Simulation summary

Q: What does r2SCAN+D3(BJ) give for Al₂Ge (P6₃/mmc)?
A: The lowest ω_opt(Γ) (< 0 if imaginary) is 50.40 cm^-1.

Task: estimate the PBEsol result for AlGeP (P3m1) (remark: without LO-TO splitting).
Answer: ω_max(Γ) 432 cm^-1

Q: What does r²SCAN give for Cd₂OTe (I-42d) (+3% biaxial strain in the (001) plane) (remark: without LO-TO splitting)?
A: The ω_max(Γ) is 399 cm^-1.

Task: estimate the r2SCAN-L result for CaAg (Cmcm).
Answer: cell volume per atom 27 Å³ per atom
Experimentally, it has a volume of 27.22 Å³/atom (diffraction).

Task: estimate the PET-OMat-S (machine-learned potential) result for strontium iron tungstate (Sr₂FeWO₆) (Fm-3m).
Answer: lowest ω_opt(Γ) (< 0 if imaginary) -116.7 cm^-1

Task: estimate the AM05 result for Cs₅F₄Br (C2/m).
Answer: cell volume per atom 32 Å³ per atom

Q: What does vdW-DF3-opt1 give for ordered RbAuSe₀.₅Te₀.₂₅S₀.₂₅ (Imm2)?
A: The cell volume per atom is 32 Å³ per atom.

Q: What does PBEsol give for SrSe₄ (Cmmm) (remark: without LO-TO splitting)?
A: The ω_max(Γ) is 267 cm^-1.

Q: What does DD-RSH-CAM give for zinc metasilicate ilmenite?
A: The computed band gap is 7.9 eV.

Task: estimate the r2SCAN+D3(BJ)-ATM result for NaLi₂Se₃S₆ (Imm2).
Answer: cell volume per atom 21 Å³ per atom

Q: What does PBEsol give for CuSn2 (C2/m)?
A: The average distance from the Cu site to its 10 nearest neighbors is 2.823 Å.

Task: estimate the PET-OMat-S (machine-learned potential) result for Sc₂InYN₄ (Cmmm).
Answer: lowest ω_opt(Γ) (< 0 if imaginary) 112.7 cm^-1